DFT results

LiF (space group Amm2)
functional: r²SCAN+rVV10
bulk modulus B: 32 GPa
expt.: LiF (B1 (rock salt), Fm-3m): bulk modulus = 64.3 GPa (ultrasonic measurement)

ScOsBe₂B₂ (scandium osmium beryllium boride) (space group Cmmm)
functional: DFT-r2SCAN
bulk modulus B: 190 GPa